DFT results

r2SCAN+rVV10 run on Y4CoSc3W4O24 in P1 finished: largest atomic moment = 2.75 μB, magnetisation = 0.00 T, lead of parallel spins over the best other order = -2 meV per magnetic atom
r²SCAN run on Ga₃Zr₅ in P6₃/mcm finished: largest atomic moment = 0.24 μB, magnetisation = 0.09 T, size of the spin polarisation at Fermi level = 13 %, lead of parallel spins over the best other order = 5 meV per magnetic atom
r2SCAN+U run on Ni₅O₇ in C2/m finished: largest atomic moment = 1.66 μB, magnetisation = 0.00 T, lead of parallel spins over the best other order = -90 meV per magnetic atom
r2SCAN+U run on V₂Ti₂CrO₈ in Pc finished: largest atomic moment = 2.39 μB, magnetisation = 0.09 T, lead of parallel spins over the best other order = -52 meV per magnetic atom
HSE run on Al₄MnAs₂P₂Se in Imm2 finished: largest atomic moment = 4.31 μB, magnetisation = 0.00 T, lead of parallel spins over the best other order = -26 meV per magnetic atom
r2SCAN+U run on NiCr2O7 in I41/a (remark: the magnetic order is undecided) finished: largest atomic moment = 1.66 μB, magnetisation = 0.13 T, lead of parallel spins over the best other order = 0.0 meV per magnetic atom
OFR2 run on NiFe₂Si in Fm3̄m finished: largest atomic moment = 1.45 μB, magnetisation = 0.90 T, size of the spin polarisation at Fermi level = 57 %, lead of parallel spins over the best other order = 15 meV per magnetic atom; vs experiment: NiFe2Si (inverse Heusler, Hg2CuTi type, F-43m): saturation moment per atom 1.025 μB (SQUID magnetometry)
r2SCAN+rVV10 run on Ti₃CsTe₃ in P6₃/m (remark: the magnetic order is undecided) finished: largest atomic moment = 1.30 μB, magnetisation = 0.27 T, size of the spin polarisation at Fermi level = 100 %, lead of parallel spins over the best other order = 1 meV per magnetic atom
r²SCAN run on Mn₂Ta in Fd3̄m finished: largest atomic moment = 2.27 μB, magnetisation = 0.00 T, size of the spin polarisation at Fermi level = 0.00 %, lead of parallel spins over the best other order = -27 meV per magnetic atom
r²SCAN run on VMn2Co3Ge3 in Pnma (remark: the magnetic order is undecided) finished: largest atomic moment = 3.55 μB, magnetisation = 1.02 T, size of the spin polarisation at Fermi level = 31 %, lead of parallel spins over the best other order = -1 meV per magnetic atom
r²SCAN run on Fe₄SrO₇ in P3̄1c finished: largest atomic moment = 3.80 μB, magnetisation = 0.00 T, lead of parallel spins over the best other order = -412 meV per magnetic atom
r²SCAN run on Cu₂Ni₂MnGd in Imm2 finished: largest atomic moment = 7.10 μB, magnetisation = 0.35 T, size of the spin polarisation at Fermi level = 31 %, lead of parallel spins over the best other order = -35 meV per magnetic atom
r2SCAN+rVV10 run on Nb2MoC2Cl2 in R-3m (remark: the magnetic order is undecided) finished: largest atomic moment = 0.42 μB, magnetisation = 0.04 T, size of the spin polarisation at Fermi level = 9 %, lead of parallel spins over the best other order = 0.0 meV per magnetic atom
r2SCAN+U run on FeBiO₄ in I4₁md finished: largest atomic moment = 3.99 μB, magnetisation = 0.00 T, lead of parallel spins over the best other order = -104 meV per magnetic atom
r²SCAN run on CoFe₃Hf₂ in R3̄m finished: largest atomic moment = 2.51 μB, magnetisation = 0.96 T, size of the spin polarisation at Fermi level = 21 %, lead of parallel spins over the best other order = 123 meV per magnetic atom
r²SCAN run on PtV₂Ti in P4₂/mmc finished: largest atomic moment = 0.80 μB, magnetisation = 0.00 T, size of the spin polarisation at Fermi level = 0.00 %, lead of parallel spins over the best other order = -6 meV per magnetic atom
r²SCAN run on InNb2O6 in P42/mnm (remark: the magnetic order is undecided) finished: largest atomic moment = 0.23 μB, magnetisation = 0.11 T, size of the spin polarisation at Fermi level = 50 %, lead of parallel spins over the best other order = 0.0 meV per magnetic atom
r²SCAN run on KCr7O12 in R-3 (remark: the magnetic order is undecided) finished: largest atomic moment = 2.52 μB, magnetisation = 1.13 T, size of the spin polarisation at Fermi level = 100 %, lead of parallel spins over the best other order = 2 meV per magnetic atom
r²SCAN run on CoFe₃YSb₁₂ in R3̄ (remark: the magnetic order is undecided) finished: largest atomic moment = 0.61 μB, magnetisation = 0.00 T, lead of parallel spins over the best other order = 0.0 meV per magnetic atom
r2SCAN+U run on PtVO4 in I41md finished: largest atomic moment = 0.88 μB, magnetisation = 0.00 T, lead of parallel spins over the best other order = -4 meV per magnetic atom
r²SCAN run on Be₃Co₂FeSi₂ in P4/mmm finished: largest atomic moment = 0.51 μB, magnetisation = 0.00 T, size of the spin polarisation at Fermi level = 0.00 %, lead of parallel spins over the best other order = -4.6 meV per magnetic atom
r²SCAN run on LiMo2N3 in P63/mcm finished: largest atomic moment = 1.08 μB, magnetisation = 0.21 T, size of the spin polarisation at Fermi level = 99 %, lead of parallel spins over the best other order = 23 meV per magnetic atom
r2SCAN+U run on NiNa₂O₂ in I4/mmm finished: largest atomic moment = 1.40 μB, magnetisation = 0.00 T, lead of parallel spins over the best other order = -19 meV per magnetic atom
r²SCAN run on MoWAg₂O₆ in Fm3̄m finished: largest atomic moment = 0.19 μB, magnetisation = 0.04 T, size of the spin polarisation at Fermi level = 15 %